Calculations on monoclinic intermetallic Nb2NiPt3 [No. 5] with r²SCAN yield a volume of 15.2 Å³/atom.
With r²SCAN, we obtain for orthorhombic AgAlSeTe [No. 24] a volume of 27.6 Å³/atom.
With PET-OMat-S (machine-learned potential), we obtain for hexagonal yttrium dialuminide [No. 194] a volume of 20.4 Å³/atom.
Calculations on hexagonal silicon diselenide [No. 182] with HSE06 yield a volume of 33.8 Å³/atom. Experiment gives SiSe2 (Ibam) a volume of 28.25 Å³/atom (diffraction).
With PET-OMAD-S (machine-learned potential), we obtain for rhombohedral lanthanum titanium phosphide LaTiP2 [No. 166] a volume of 19.8 Å³/atom.
Calculations on orthorhombic CdBe3S3Se [No. 25] (uniaxial strain ∥ [100]: +3%) with PBEsol yield a volume of 17.4 Å³/atom.
With LDA, we obtain for trigonal calcium zinc oxide Ca2ZnO3 [No. 164] a volume of 11.7 Å³/atom.
With HISS, we obtain for tetragonal LiLa2AuO2Te2 [No. 115] (+1.5% (001) biaxial strain) a volume of 21.9 Å³/atom.
Calculations on cubic magnesium cadmium oxide MgCd3O4 [No. 215] with AM05 yield a volume of 15.1 Å³/atom.
With LDA, we obtain for trigonal barium magnesium sulfide Ba2MgS3 [No. 164] a volume of 25.9 Å³/atom.
Calculations on Mg2ZrIn [P4/mmm] with TM yield a volume of 21.7 Å³/atom.
Calculations on cubic aluminum nitride [No. 216] (-1.5% (001) biaxial strain) with WC yield a volume of 10.4 Å³/atom. As measured, unstrained AlN (P63mc) has a volume of 10.43 Å³/atom (diffraction).
Calculations on TaPd [Pmma] with PBEsol yield a volume of 15.8 Å³/atom.
Calculations on trigonal RaInO6I [No. 149] with r2SCAN+D3(BJ)-ATM yield a volume of 16.7 Å³/atom.
With PBEsol, we obtain for orthorhombic intermetallic Sc2CdGa [No. 71] a volume of 19.6 Å³/atom.
Calculations on orthorhombic tantalum niobium carbide Ta2NbC3 [No. 71] with MACE-MPA-0 (machine-learned potential) yield a volume of 11.3 Å³/atom.
With PET-MAD-S 1.6 (machine-learned potential), we obtain for trigonal InB3N2As2 [No. 156] a volume of 12.4 Å³/atom.
With r2SCAN+SOC, we obtain for tetragonal Ag2CuSiTe4 [No. 121] (uniaxial strain ∥ [001]: +2%) a volume of 28.8 Å³/atom.
With r²SCAN, we obtain for Mg2YPt2 [I4/mmm] a volume of 19.8 Å³/atom.
With PET-OMat-S (machine-learned potential), we obtain for Sc2PN [P4/mmm] (at 4.5 GPa) a volume of 14.8 Å³/atom.
Calculations on KBa2BiO5 [Immm] (-1% biaxial strain in the (010) plane) with MACE-MPA-0 (machine-learned potential) yield a volume of 19.6 Å³/atom.
With PET-OMat-S (machine-learned potential), we obtain for Ba4Mg3ZnAl2 [Cm] a volume of 34.4 Å³/atom.
Calculations on orthorhombic intermetallic NbGa [No. 63] with HSE12 yield a volume of 16.3 Å³/atom.
Calculations on monoclinic NbOBr2I [No. 12] with HSE06+D3(BJ) yield a volume of 26.7 Å³/atom.
Calculations on trigonal intermetallic IrRh2 [No. 164] with SCAN yield a volume of 13.5 Å³/atom.
With HSE06, we obtain for tetragonal zirconium titanium platinum silicide ZrTiPt2Si2 [No. 115] a volume of 17.7 Å³/atom.
Calculations on hexagonal sodium platinum boride NaPt3B [No. 191] with LDA yield a volume of 14.3 Å³/atom. In the lab, it shows a volume of 14.67 Å³/atom (diffraction).
With TPSS, we obtain for orthorhombic hafnium nitride Hf4N [No. 65] a volume of 18.4 Å³/atom.
With LAK, we obtain for tetragonal SrTa2Si2C [No. 123] a volume of 18.1 Å³/atom.
With PBEsol, we obtain for trigonal scandium indium gallium nitride ScInGaN3 [No. 156] a volume of 11.0 Å³/atom.
With PET-OMAD-S (machine-learned potential), we obtain for orthorhombic SrCaAg2Cu2Si4 [No. 21] a volume of 17.7 Å³/atom.
Calculations on rhombohedral intermetallic Ti3Cd2 [No. 166] with r²SCAN yield a volume of 18.6 Å³/atom.